MS0 predicts that Cs2LiAg3F6 (C2) (remark: doubtful: it includes the strain energy of another functional's geometry) has a formation energy per atom of -1.84 eV per atom.
Measurements on La2O2Se (P-3m1) find a volume of 20.44 Å³/atom (diffraction). r²SCAN predicts that lanthanum oxyselenide (La2O2Se) (I4/mmm, No. 139) has a volume of 20.6 Å³ per atom.
r²SCAN predicts that Sc3RhNi2 (P4/mmm, No. 123) (remark: doubtful: the k-mesh, or the interpolation on it, may be too coarse) has an a of 3.175 Å and a length of lattice vector c of 9.471 Å.
PET-OMat-S (machine-learned potential) gives GaAl3N4 (C2/m, No. 12) (-3% biaxial strain in the (001) plane) a volume of 8.4 Å³ per atom.